First-principles data

At the MS2 level, FeGa₄ [Im-3m] (remark: doubtful) shows an E_f of -0.13 eV atom⁻¹. At the PBEsol level, NaLiNbS₂ [P3m1] (remark: doubtful: it includes the strain energy of another functional's geometry) shows an E_f of -0.94 eV atom⁻¹. At the r²SCAN level, Cu₃Si₄O₁₂ [Im-3] shows an E_f of -1.96 eV atom⁻¹. According to PBEsol, WMoO6 [P21/m] has an E_f of -2.10 eV atom⁻¹. According to PBE, TaNbFe₄Al₂ [R-3m] has an E_f of -0.44 eV atom⁻¹. According to PW91, NaLiV₂Se₄ [P2/m] (remark: doubtful: it includes the strain energy of another functional's geometry) has an E_f of -0.99 eV atom⁻¹. According to PBE, Mg₂AuGe [F-43m] has an E_f of -0.12 eV atom⁻¹. At the PBE level, Co3InSi6 [R-3m] shows an E_f of -0.38 eV atom⁻¹. According to LAK, hafnium titanate [R-3m] has an E_f of -3.47 eV atom⁻¹. Experiment gives HfTiO4 (orthorhombic alpha-PbO2 type, disordered, Pbcn) a formation enthalpy of -2034 kJ/mol (powder, 298 K, oxide-melt solution calorimetry with tabulated oxide enthalpies). According to PET-OMat-S (machine-learned potential), SnMgSe₂ [R-3m] has an E_f of -0.79 eV atom⁻¹. At the PBEsol level, Al₃GaAs₄ [R3m] shows an E_f of -0.43 eV atom⁻¹. According to AM05, TiW3Al2C2 [P-6m2] (remark: doubtful: it includes the strain energy of another functional's geometry) has an E_f of -0.25 eV atom⁻¹. At the revPBE+D3(BJ) level, Ga₃AlN₂P₂ [Cmm2] (remark: doubtful: it includes the strain energy of another functional's geometry) shows an E_f of -0.39 eV atom⁻¹. According to PET-OMat-S (machine-learned potential), InGa₄P₃As₂ [R3m] has an E_f of -0.33 eV atom⁻¹. According to PBEsol, MnFe₂Pt₄Pd₅ [Pmmm] has an E_f of -0.18 eV atom⁻¹. According to SevenNet-l3i5 (machine-learned potential), YGa₄AlN₆ [Cm] has an E_f of -0.79 eV atom⁻¹. At the PBE level, MgY₄ScRu₂ [R-3m] shows an E_f of -0.09 eV atom⁻¹. At the BLYP level, TaNbW₂Al₁₂ [Pmmm] (remark: doubtful: it includes the strain energy of another functional's geometry) shows an E_f of -0.21 eV atom⁻¹. At the PBE level, BaCaTiSnO6 [I-4] shows an E_f of -2.62 eV atom⁻¹. According to PBE+D3(BJ), Ga4SeS3 [P3m1] has an E_f of -0.67 eV atom⁻¹. According to PBE, VHfCN [P4/mmm] has an E_f of -0.92 eV atom⁻¹. According to PBE+D3(BJ), WMo₃S₃Se₅ [Pm] has an E_f of -0.77 eV atom⁻¹. According to SCAN, NbMnPb₂Si₂ [C2/m] (remark: doubtful: it includes the strain energy of another functional's geometry) has an E_f of 0.24 eV atom⁻¹. According to r²SCAN, NbCoNi₂Al₂ [Amm2] (remark: doubtful: it includes the strain energy of another functional's geometry) has an E_f of -0.37 eV atom⁻¹.